{"compound": "Mn2CoNiP2", "space_group": "P21/m", "method": "PBEsol", "volume [Å3/atom]": 10.9}
{"compound": "cubic Li6NBr3", "space_group": "#225", "system": "at 12 gigapascals", "method": "rSCAN", "volume [Å3/atom]": 13.9, "experiment": "Li6NBr3 (Fm-3m) at ambient pressure: volume = 17.59 Å³/atom (diffraction)"}
{"compound": "rhombohedral tin germanide SnGe", "space_group": "#160", "system": "+1.6% equibiaxial strain in (0001)", "method": "PBEsol", "volume [Å3/atom]": 29.4}
{"compound": "trigonal magnesium zinc oxide MgZn3O4", "space_group": "#156", "system": "uniaxial [0001] strain of -1%", "method": "PBE", "volume [Å3/atom]": 12.3}
{"compound": "hexagonal tantalum niobium phosphide TaNbP2", "space_group": "#187", "system": "+1.5% equibiaxial strain in (0001)", "method": "PET-OMat-S (machine-learned potential)", "volume [Å3/atom]": 16.4}
{"compound": "trigonal tin silicide Sn5Si3", "space_group": "#156", "method": "SevenNet-l3i5 (machine-learned potential)", "volume [Å3/atom]": 29.6}
{"compound": "monoclinic cobalt platinum nickel silicide CoPtNi2Si4", "space_group": "#6", "method": "r2SCAN", "volume [Å3/atom]": 12.6}
{"compound": "monoclinic SnCdSeTe", "space_group": "#6", "method": "rVV10", "volume [Å3/atom]": 29.6}
{"compound": "ilmenite-type MnGeO3", "space_group": "R-3", "system": "-1.2% uniaxial strain along [0001]", "method": "PBEsol", "volume [Å3/atom]": 10.3, "experiment": "unstrained MnGeO3 (Pbca): volume = 12.07 Å³/atom (diffraction)"}
{"compound": "cubic Ag-Zn-Sn compound AgZn2Sn", "space_group": "#216", "method": "MACE-MPA-0 (machine-learned potential)", "volume [Å3/atom]": 19.5}
{"compound": "rhombohedral Pb5C3Ge2", "space_group": "#160", "system": "at 3 gigapascals", "method": "PET-OMat-S (machine-learned potential)", "volume [Å3/atom]": 22.7}
{"compound": "PbSi3C2Ge2", "space_group": "Pm", "system": "-1% uniaxial strain along [001]", "method": "PBE", "volume [Å3/atom]": 17.4}
{"compound": "hexagonal indium manganese oxide InMnO3", "space_group": "#194", "system": "-2.4% equibiaxial strain in (0001)", "method": "PBE+U", "remark": "not the ground state", "volume [Å3/atom]": 11.9}
{"compound": "trigonal Mo2SSe3", "space_group": "#156", "system": "-0.75% equibiaxial strain in (0001)", "method": "LDA", "volume [Å3/atom]": 18.5}
{"compound": "trigonal indium aluminum nitride InAl5N6", "space_group": "#156", "method": "MACE-MPA-0 (machine-learned potential)", "volume [Å3/atom]": 11.5}
{"compound": "Pt7Au", "space_group": "Fm-3m", "method": "PET-OMat-S (machine-learned potential)", "volume [Å3/atom]": 15.8}
{"compound": "rhombohedral strontium chromium oxide Sr3Cr2O6", "space_group": "#167", "method": "PBE+U", "volume [Å3/atom]": 13.6}
{"compound": "hexagonal TiSTe", "space_group": "#187", "method": "rVV10", "volume [Å3/atom]": 23.4}
{"compound": "cubic rubidium chromium fluoride Rb2CrF6", "space_group": "#225", "system": "+3% equibiaxial strain in (001)", "method": "MACE-MPA-0 (machine-learned potential)", "volume [Å3/atom]": 21.1, "experiment": "unstrained Rb2CrF6 (Fm-3m): volume = 17.20 Å³/atom (diffraction)"}
{"compound": "tetragonal GeSb2S4", "space_group": "#119", "method": "rSCAN", "volume [Å3/atom]": 23.0}
{"compound": "hexagonal ScBN2", "space_group": "#189", "method": "rev-vdW-DF2", "volume [Å3/atom]": 10.7}
{"compound": "orthorhombic Cu-Co-Ag compound Cu2CoAg", "space_group": "#47", "method": "PBE", "volume [Å3/atom]": 13.3}
{"compound": "Zn2SiO4", "space_group": "I-42m", "method": "LDA", "volume [Å3/atom]": 11.9, "experiment": "Zn2SiO4 (R-3): volume = 12.52 Å³/atom (diffraction)"}
{"compound": "hexagonal gallium nitride GaN", "space_group": "#194", "system": "at 1.5 gigapascals", "method": "LDA", "volume [Å3/atom]": 14.0, "experiment": "GaN (P63mc) at ambient pressure: volume = 11.52 Å³/atom (diffraction)"}
{"compound": "tetragonal gallium aluminum phosphide GaAlP2", "space_group": "#115", "method": "PBE", "volume [Å3/atom]": 20.9}
{"compound": "InGaSeTe", "space_group": "P4/mbm", "method": "MACE-MPA-0 (machine-learned potential)", "volume [Å3/atom]": 29.3}
{"compound": "L10 NiPd", "method": "PBE", "volume [Å3/atom]": 13.2}
{"compound": "L12 Fe3Ni", "system": "uniaxial [001] strain of -0.5%", "method": "EAM (force field)", "volume [Å3/atom]": 10.5}
{"compound": "hexagonal lithium gallium germanide LiGaGe", "space_group": "#186", "system": "-1% equibiaxial strain in (0001)", "method": "CHGNet 0.3.0 (machine-learned potential)", "volume [Å3/atom]": 18.2, "experiment": "unstrained LiGaGe (P63mc): volume = 17.07 Å³/atom (diffraction)"}
{"compound": "orthorhombic indium gallium aluminum antimonide In2GaAlSb4", "space_group": "#25", "method": "PBEsol+D3", "volume [Å3/atom]": 31.5}
{"compound": "rhombohedral C", "space_group": "#148", "method": "PW91", "volume [Å3/atom]": 5.7, "experiment": "C (Fd-3m): volume = 5.67 Å³/atom (293 K, diffraction)"}
{"compound": "trigonal indium scandium nitride InScN2", "space_group": "#156", "method": "MACE-MPA-0 (machine-learned potential)", "volume [Å3/atom]": 15.2}